First-principles data

Cs2Th(AsO4)2 in I4_1/amd, No. 141 | r²SCAN | average volume per atom: 19 Å³/atom [observed: volume = 19.19 Å³/atom (293 K, diffraction)]